Calculated properties

r2SCAN predicts that Pt3Pd2 [P-3m1] (on the lattice of Pt3Au2) (remark: without LO-TO splitting) has a maximum zone-center phonon frequency (no LO-TO splitting) of 161 cm^-1.
PET-OMAD-S+D3(BJ) (machine-learned potential) predicts that Au4Se4Br3Cl [P1] has an E_f of -0.13 eV per atom.
MS1 gives Y3Te2Se [P-3m1] a mean density of states in a window of roughly ±0.2 eV centred on EF of 0.621 states/eV per atom.
B3PW91 gives K2AgSb [Cmcm] ([100] axis strained uniaxially by -2.25%) a volume per atom of 34.8 Å³ per atom. Experiment gives unstrained K2AgSb (C2221) a volume of 33.97 Å³/atom (diffraction).
PBEsol predicts that SbTaO4 [I4_1/a] has a wavenumber of the lowest-lying optical phonon at the Brillouin zone centre (negative if imaginary) of -68.00 cm^-1, an orientationally averaged electronic relative permittivity εr,∞ of 7.166, a directionally averaged long-wavelength refractive index of 2.677 and a refractive index difference ne − no of -0.201. When SbTaO4 (stibiotantalite, Pna21) is measured, the refractive index is 2.345 (at 589 nm, least principal value) and the size of the birefringence is 0.08 (single crystal, at 589 nm).
HSE06 gives MgTa2O6 [C2/m] a volume per atom of 12.4 Å³ per atom. As measured, MgTa2O6 (P42/mnm) has a volume of 11.38 Å³/atom (diffraction).
rVV10 gives SnBiSe3 [R-3] a Hill-averaged shear modulus GH of 13.95 GPa, an E_VRH of 36.36 GPa, a c11 of 66.17 GPa, a c12 of 23.41 GPa, a c13 of 18.80 GPa and a c33 of 36.41 GPa.
r2SCAN gives beta-Y2Si2O7 [C2/m] (+2% biaxial strain in the (001) plane, other dimensions held) (remark: without LO-TO splitting) a maximum zone-center phonon frequency (no LO-TO splitting) of 1041 cm^-1.
BEEF-vdW gives HfTiPd4Al2 [P-6m2] an E_f of -0.67 eV per atom.
PBEsol gives CuAgGe2N2O2 [Pm] an E_f of -0.53 eV per atom.
PBEsol gives SrSWO6 [P3] a volume per atom of 14.3 Å³ per atom.
HSE06 gives Sn4S2SeTe [P4mm] (remark: doubtful: it includes the strain energy of another functional's geometry) an E_f of -0.31 eV per atom.
N12-SX gives Sb4Se3 [Pnma] (1.5 GPa) a theoretical bandgap energy of 1.40 eV.
HSE12s predicts that InSb-IV [Cmcm] (remark: without LO-TO splitting) has a maximum zone-center phonon frequency (no LO-TO splitting) of 156 cm^-1. Measurements on InSb (zincblende, F-43m) find a highest zone-centre phonon of 179.6 cm⁻¹ (300 K, polarized micro-Raman).
r2SCAN predicts that Rh3Cd2Sb [P-3m1] has a theoretical bandgap energy of 0.00 eV.
HSE06 predicts that RbRhS2 [R-3m] has a theoretical bandgap energy of 2.12 eV.
PBEsol predicts that CuInSn [P63mc] has a (ρλ)_c of 9.436 10⁻¹⁶ Ω m².
PBEsol gives MgMn3Se3Te [P3m1] (remark: not the ground state) a magnetization M of 1.85 μ_B/atom.
r²SCAN+SOC gives SrZnAsH [P3m1] a theoretical bandgap energy of 1.64 eV.
r2SCAN gives Mo5W4 [P-3m1] a phonon contribution to the basal-plane electrical resistivity at 300 K of 6.377 μΩ·cm, a phonon-limited resistivity along the c axis at 300 K of 6.097 μΩ·cm, a λep of 0.335 and an electron mean free path at 300 K of 14.44 nm.
SCAN predicts that Zr2MoAg [P4/mmm] has a mean density of states in a window of roughly ±0.2 eV centred on EF of 0.783 states/eV per atom and a mean carrier speed at the Fermi energy of 4.069 10⁵ m/s.
r²SCAN+rVV10 gives IrPt [P4/mmm] a theoretical bandgap energy of 0.00 eV.
evGW@r²SCAN predicts that CdSiCl6 [R-3] has a theoretical direct gap Eg,dir of 5.434 eV.
PBEsol gives SrPt3P [I4mm] a volume per atom of 17.9 Å³ per atom.